Calculated properties

rhombohedral Bi2CdO4 [#166]; HSE06+D3; calculated band gap 3.09 eV
trigonal PbCu2SiS4 [#152]; r²SCAN+rVV10; calculated band gap 1.53 eV; vs expt.: PbCu2SiS4 (α, trigonal): band gap = 1.69 eV
orthorhombic K2CuSb [#63]; r²SCAN+rVV10; calculated band gap 1.30 eV
BaBeSiO4 [P63]; r2SCAN meta-GGA; calculated band gap 5.36 eV
trigonal NaLiMgSe2 [#156]; HSE06 hybrid DFT; calculated band gap 3.10 eV
tetragonal ThHfTe2F4 [#99]; HSE06 hybrid DFT; calculated band gap 2.01 eV
monoclinic TlInBr4Cl2 [#5]; HSE06 with spin-orbit coupling; calculated band gap 2.60 eV
rhombohedral Sr2AgO2Cl [#166]; DD-r²SCANH with spin-orbit coupling; calculated band gap 5.42 eV
tetragonal Th2Ru2In [#127]; DFT (PBE); calculated band gap 0.00 eV
tetragonal LiYO2; r2SCAN meta-GGA; calculated band gap 5.01 eV
tetragonal Ba4BiAs [#129]; DFT (PBE); calculated band gap 0.00 eV
LaScSe3 [Pnma], no spin; r²SCAN+rVV10; calculated band gap 1.62 eV
Ga2TeS2 [I41md]; HSE06+D3; calculated band gap 2.96 eV
orthorhombic AgAlO2; HSE06 hybrid DFT; calculated band gap 2.40 eV; vs expt.: band gap = 2.95 eV (orthorhombic β)
orthorhombic Li2CuI3 [#44]; HSE06 hybrid DFT; calculated band gap 4.02 eV
thenardite-type Ag2SO4; HSE06 hybrid DFT; calculated band gap 3.01 eV; vs expt.: band gap = 3.86 eV (orthorhombic, powder, 300 K, UV-vis-NIR diffuse reflectance)
tetragonal NaTlF4 [#123]; HSE06 hybrid DFT; calculated band gap 3.95 eV
CaIn2Te4 [Cccm]; HSE06 hybrid DFT; calculated band gap 1.48 eV
rhombohedral EuHfN2 [#166]; r2SCAN meta-GGA; calculated band gap 0.00 eV
orthorhombic NaIn2Cl3 [#65]; r²SCAN+rVV10; calculated band gap 0.86 eV
hexagonal NaSrAs [#189]; r²SCAN+rVV10; calculated band gap 1.47 eV
trigonal Hg3PCl3 [#164]; HSE06 hybrid DFT; calculated band gap 2.60 eV
cubic AcPd [#225]; DFT (PBE); calculated band gap 0.00 eV
monoclinic Sr2CaTeO6 [#14]; HSE06 hybrid DFT; calculated band gap 5.39 eV; vs expt.: band gap = 3.75 eV (monoclinic double perovskite, ceramic, UV-vis diffuse reflectance)
matlockite-type PbBrF; HSE06+D3; calculated band gap 3.54 eV
rhombohedral TlBiTe2 [#166]; r2SCAN meta-GGA; calculated band gap 0.66 eV
tetragonal Zn6S5 [#119]; DD-RSH-CAM with spin-orbit coupling; calculated band gap 2.80 eV
tetragonal Tl3AlF6 [#87]; HSE06 hybrid DFT; calculated band gap 4.51 eV
tetragonal Ruddlesden-Popper Sr3Hf2O7; HSE06 hybrid DFT; calculated band gap 5.27 eV
trigonal MnV2O7 [#149]; r²SCAN+U; calculated band gap 2.04 eV
hexagonal PbAs2O6 [#193]; G0W0 with spin-orbit coupling; calculated band gap 4.64 eV
AcRuSn2 [P21/m]; r2SCAN meta-GGA; calculated band gap 0.00 eV